[PBEsol with the coupling to phonons] TiZnAl [Cmmm]: electronic heat capacity coefficient γ_el = 4.43 mJ/(mol K²)
[HSE06 hybrid DFT] KBH4 [P63mc]: calculated band gap = 7.88 eV
[r2SCAN meta-GGA] LaRu2SiP [I4mm]: electrical resistivity at 300 K = 26.3 μΩ cm
[r²SCAN+rVV10] CsBePO4 [Pnma]: min. optical phonon freq. (Γ point) = 18 1/cm, highest zone-centre vibrational frequency including the LO shift = 1250 1/cm
[r2SCAN meta-GGA] YMgAu2 [Fm-3m]: magnetic moment = 0.00 μB/atom
[DFT (PBEsol)] LaB2 [P6/mmm]: density = 6.68 g/cm³, DOS(E_F) = 0.63 per eV per atom
[r²SCANh] lithium hexafluoroferrate(III) [R3]: magnetic moment = 0.00 μB/atom
[r2SCAN meta-GGA] Nb5Ga4 [P63/mcm]: formation energy per atom = -0.42 eV/atom
[a Pourbaix diagram (r²SCAN, with tabulated energies of ions and oxides)] Mg3Hg2 [P4/mbm], pH: 7: aqueous decomposition free energy ΔG_pbx at 1.23 V and pH 7 = 4.11 eV/atom, atomic fraction lost to dissolution or gas evolution at pH 7 and 1.23 V (excluding O and H) = 100 %, V(O-containing solid products)/V(parent) at pH 7, E = 1.23 V = 0.0
[DFT (PBEsol)] LiIr(SO4)2 [C2/m]: static dielectric constant ε_0 = 9.6
[r2SCAN meta-GGA] BaNi2Ge2 [I4/mmm]: α_sol (flat surface) = 46 %, luminous transmittance in daylight (200 nm film) = 0.0 %
[r2SCAN meta-GGA] langasite-type BNGS: average volume per atom = 14.3 Å³/atom
[r2SCAN meta-GGA] Zr4RhP [P4/mcc]: formation energy per atom = -0.84 eV/atom
[HSE06 hybrid DFT] NaLiAg2Te2 [Pmn21]: calculated direct band gap = 1.16 eV
[r²SCAN+D4] hydrogen chloride [P63/m]: V_zz(Cl) = 30.12 10²¹ V/m², chlorine quadrupole asymmetry parameter = 0.11, pure quadrupole resonance frequency of ³⁵Cl = 29.81 MHz, ³⁵Cl quadrupolar coupling constant C_Q = 59.51 MHz
[r²SCAN+rVV10] PbPdF6 [R-3]: pressure dependence of the mean index of refraction d⟨n⟩/dP = 10.37 10⁻³ per GPa, maximum acousto-optical figure of merit n⁶p²/(ρv³) for longitudinal sound waves = 30 10⁻¹⁵ s³/kg, largest Brillouin scattering figure of merit n⁷p²/ρv = 283 10⁻⁹ m² s/kg
[PBEsol with the coupling to phonons] Ca2HgGa [Fm-3m]: electronic heat capacity coefficient γ_el = 7.39 mJ/(mol K²)
[r²SCAN+rVV10] InCrS3 [R3c]: density = 4.55 g/cm³, decomposition energy (negative if stable) = 49 meV atom⁻¹, E_coh = 3.99 eV/atom
[r²SCAN+rVV10] LiCaAcN2 [P3m1]: maximum thickness-mode coupling k_t² for longitudinal bulk acoustic waves = 24.3 %, piezoelectric coefficient e_33 along the direction of its maximum = 2.75 C/m2, hydrostatic charge constant (d_h) = 1.2 pC/N, minimum principal converse piezoelectric coefficient d with the field along the polar axis = -14.1 pC/N, max. thickness-shear k² = 90.9 %
[r²SCAN+rVV10] sodium nitride [R-3m]: magnetic moment = 0.00 μB/atom
[r2SCAN meta-GGA] CeNi2Si [R-3m]: magnetic moment = 0.00 μB/atom
[r2SCAN meta-GGA] Li2MgSiS4 [Pc]: average volume per atom = 20.3 Å³/atom
[r²SCAN+rVV10] SrBi2O4 [R-3m]: density = 7.08 g/cm³, decomposition energy (negative if stable) = 72 meV atom⁻¹, E_coh = 4.47 eV/atom; vs measured: SrBi2O4 (C2/m): density 7.392 g/cm³ (from XRD lattice parameters)
[r²SCAN+rVV10] La4CuTe8 [Pm]: maximum-to-median ratio of the three principal plasma frequencies = 18.7